Sc2Te2S (space group C2/c, monoclinic) by r2SCAN+rVV10 → volume 27 Å³/atom
Cu7O3 (space group P2/m, monoclinic) by r2SCAN → net magnetic moment 0.0 μB/atom
ordered GeSe0.5S0.5 (space group P21/m, monoclinic) by rev-vdW-DF2 → computed band gap 0.4 eV; vs measured: GeSe0.5S0.5 (alloy, Pnma): band gap 1.38 eV (polarised absorption and photoreflectance)
RhSc2O5 (space group C2/c, monoclinic) by r2SCAN → density 4.88 g/cm³, energy above competing phases 100 meV/atom, cohesive energy 6.13 eV/atom
BaLi2I4 (space group I422, tetragonal) by r2SCAN → volume 37 Å³/atom
MnO (space group P42/mnm, tetragonal) by HSE06 → net magnetic moment 0.0 μB/atom
Ni2MnGeO6 (space group P63/mcm) by r2SCAN+U → largest atomic moment 2.56 μB, magnetisation 0.00 T, lead of parallel spins over the best other order -22 meV per magnetic atom
Ir49Re3Hf12 (space group Fm-3m, cubic) by r2SCAN → net magnetic moment 0.0 μB/atom
PdFe2Sb6 (space group Pnnm, orthorhombic), double counting: fixed, kelvin: 600 by PBEsol+DMFT at 600 K with a fixed double counting → magnetic ions' share of the states at the poorer edge of the gap by DMFT, taken as 0 if there is no gap or a wide band sets it 0.00 %
WScAs3 (space group Cm, monoclinic) by r2SCAN+rVV10 → density 8.20 g/cm³, energy above competing phases 83 meV/atom, cohesive energy 4.98 eV/atom, states at Fermi level 0.34 per eV per atom
BeMgSi (space group F-43m, cubic) by r2SCAN → volume 15 Å³/atom
C3H (space group R-3m, rhombohedral) by diffusion Monte Carlo on cohesion (with LDA's fixed nodes) → cohesive energy by diffusion Monte Carlo 6.38 eV per atom
SnZrBi2S6 (space group P21/m, monoclinic) by r2SCAN+rVV10 → volume 26 Å³/atom
V2RuO5 (space group Pc, monoclinic) by r2SCAN+U → largest atomic moment 1.45 μB, magnetisation 0.42 T, lead of parallel spins over the best other order 4 meV per magnetic atom
Hf2Cu2O5 (space group P-1, triclinic) by r2SCAN → density 7.17 g/cm³, energy above competing phases 168 meV/atom, cohesive energy 6.40 eV/atom
Ni4Fe4N (space group I4/mmm, tetragonal) by r2SCAN → largest atomic moment 2.62 μB, magnetisation 1.63 T, size of the spin polarisation at Fermi level 54 %, lead of parallel spins over the best other order 85 meV per magnetic atom